Q: What does DFT (LDA) give for YGaF6 (space group Fm-3m) (remark: doubtful)?
A: The directionally averaged hole effective mass (harmonic mean) is 3.622 m_0.

Task: estimate the DFT-PBEsol result for CdGaSbSe (space group R3m) (remark: doubtful: the gap is so narrow that the bands may be inverted).
Answer: directionally averaged hole effective mass (harmonic mean) 0.050 m_0

Q: What does SCAN+rVV10 give for Pb2Sn2HgS5 (space group Cm, No. 8) (biaxial ε∥ = +0.5%, (001) plane)?
A: The directionally averaged hole effective mass (harmonic mean) is 0.342 m_0.

Q: What does PBEsol+D3(BJ) give for CaSbO3 (space group R-3, No. 148) (remark: doubtful)?
A: The directionally averaged hole effective mass (harmonic mean) is 1.320 m_0.

Task: estimate the rVV10 result for C14H12O8S4 (space group P-1, No. 2) (uniaxial [100] strain of +1.2%).
Answer: directionally averaged hole effective mass (harmonic mean) 2.115 m_0, strain energy 0.019 meV atom⁻¹ and stress along the uniaxial loading direction (positive for tension) 0.170 GPa

Task: estimate the DFT-PBEsol result for Ag2MgZrSeS3 (space group Pm, No. 6) (remark: doubtful).
Answer: directionally averaged hole effective mass (harmonic mean) 0.450 m_0

Task: estimate the WC result for K2LiP (space group Cmcm, No. 63).
Answer: directionally averaged hole effective mass (harmonic mean) 2.432 m_0

Task: estimate the DFT-PBEsol result for In2Al3As3Sb2 (space group Imm2, No. 44) (biaxial ε∥ = +1%, (001) plane).
Answer: directionally averaged hole effective mass (harmonic mean) 0.099 m_0, strain energy 1.340 meV atom⁻¹ and average of the two in-plane principal stresses (tension taken as positive) 0.786 GPa

Task: estimate the DFT (r2SCAN) result for Ga4Sb3PS4 (space group Cm) (remark: doubtful).
Answer: directionally averaged hole effective mass (harmonic mean) 0.509 m_0

Task: estimate the DFT (r2SCAN) result for pyrite PtN2 (biaxial ε∥ = -0.5%, (111) plane).
Answer: directionally averaged hole effective mass (harmonic mean) 0.270 m_0, strain energy 0.803 meV atom⁻¹ and average of the two in-plane principal stresses (tension taken as positive) -2.772 GPa

Q: What does r²SCAN+D3(BJ) give for Ag2CdSiS2Se2 (space group C2, No. 5)?
A: The directionally averaged hole effective mass (harmonic mean) is 1.044 m_0.

Q: What does r²SCAN+D3(BJ) give for 3R-MoSe2 (space group R3m, No. 160) (uniaxial [0001] strain of -2%)?
A: The directionally averaged hole effective mass (harmonic mean) is 0.809 m_0, the strain energy is 1.535 meV atom⁻¹ and the stress along the uniaxial loading direction (positive for tension) is -1.080 GPa.
As measured, MoSe2 (P63/mmc) has a hole mass of 0.6 m_e (monolayer, 80 K, micro-ARPES).

Task: estimate the DFT (r2SCAN) result for SrMg2Sb2O8 (space group R-3) (+2.25% biaxial strain in the (0001) plane, other dimensions held).
Answer: directionally averaged hole effective mass (harmonic mean) 2.938 m_0, strain energy 8.658 meV atom⁻¹ and average of the two in-plane principal stresses (tension taken as positive) 4.792 GPa

Q: What does MS0 give for Ba2N6IBr (space group Pm, No. 6) (remark: doubtful)?
A: The directionally averaged hole effective mass (harmonic mean) is 1.181 m_0.

Q: What does r²SCAN+D3(BJ) give for C6H18Si2Se (space group C2/c, No. 15) (remark: doubtful)?
A: The directionally averaged hole effective mass (harmonic mean) is 6.407 m_0.

Task: estimate the rVV10 result for C18H14N2O2Te2 (space group P21/c, No. 14) (remark: doubtful).
Answer: directionally averaged hole effective mass (harmonic mean) 2.582 m_0

Q: What does revTPSS give for Mg4S2SeTe (space group P-4m2, No. 115)?
A: The directionally averaged hole effective mass (harmonic mean) is 0.666 m_0.

Task: estimate the DFT-PBEsol result for CsY2TlTe4 (space group P-6m2) (+2.4% biaxial strain in the (0001) plane).
Answer: directionally averaged hole effective mass (harmonic mean) 0.536 m_0, strain energy 6.387 meV atom⁻¹ and average of the two in-plane principal stresses (tension taken as positive) 1.228 GPa

Task: estimate the DFT (r2SCAN) result for K3Mg2F7 (space group I4/mmm, No. 139) (under biaxial strain of -3% in the (001) plane, other dimensions fixed).
Answer: directionally averaged hole effective mass (harmonic mean) 3.313 m_0, strain energy 15.51 meV atom⁻¹ and average of the two in-plane principal stresses (tension taken as positive) -5.871 GPa

Task: estimate the vdW-DF result for AlB2N3 (space group C2/m) (at 1.5 GPa) (remark: doubtful).
Answer: directionally averaged hole effective mass (harmonic mean) 1.076 m_0

Q: What does DFT (LDA) give for MgZnMo2O8 (space group P2, No. 3) (remark: doubtful)?
A: The directionally averaged hole effective mass (harmonic mean) is 2.109 m_0.

Q: What does DFT (r2SCAN) give for Ra2SrAl2As4 (space group C2/m) (remark: doubtful)?
A: The directionally averaged hole effective mass (harmonic mean) is 0.630 m_0.

Q: What does PBEsol+U give for layered LiCrO2 (space group R-3m) (+1.6% uniaxial strain along [0001]) (remark: not the ground state)?
A: The directionally averaged hole effective mass (harmonic mean) is 2.917 m_0, the maximum site-projected spin moment is 2.519 μB, the strain energy is 1.259 meV atom⁻¹ and the stress along the uniaxial loading direction (positive for tension) is 2.907 GPa.
Experimentally, unstrained LiCrO2 (R-3m) has an ordered moment of 2.68 μB (for Cr, give or take 0.13).

Task: estimate the rVV10 result for C16H11ClO (space group P1, No. 1).
Answer: directionally averaged hole effective mass (harmonic mean) 2.539 m_0

Task: estimate the DFT (r2SCAN) result for LaNiO6I (space group P312, No. 149) (remark: doubtful).
Answer: directionally averaged hole effective mass (harmonic mean) 3.955 m_0

Q: What does TM give for wolframite-type ScTaO4 (space group P2/c, No. 13) (uniaxial [010] strain of -2.4%)?
A: The directionally averaged hole effective mass (harmonic mean) is 2.693 m_0.

Task: estimate the DFT-PBEsol result for Sr2PbO4 (space group Cmce, No. 64) (remark: doubtful).
Answer: directionally averaged hole effective mass (harmonic mean) 0.755 m_0

Task: estimate the DFT-PBEsol result for Mg5TeSe4 (space group Immm) (+2% biaxial strain in the (100) plane).
Answer: directionally averaged hole effective mass (harmonic mean) 0.400 m_0, strain energy 6.583 meV atom⁻¹ and average of the two in-plane principal stresses (tension taken as positive) 2.448 GPa

Q: What does DFT (LDA) give for CsBiF4 (space group C2, No. 5) (remark: doubtful)?
A: The directionally averaged hole effective mass (harmonic mean) is 1.721 m_0.

Task: estimate the DFT (LDA) result for TiCl2 (space group Fmm2, No. 42) (remark: doubtful).
Answer: directionally averaged hole effective mass (harmonic mean) 0.859 m_0

Q: What does EV93 give for Al2Si2O7 (space group P21/m, No. 11)?
A: The directionally averaged hole effective mass (harmonic mean) is 2.064 m_0.

Q: What does GLLB-SC give for Ca2ScAgS4 (space group P2/m, No. 10) (uniaxial [100] strain of +1.2%)?
A: The directionally averaged hole effective mass (harmonic mean) is 0.674 m_0.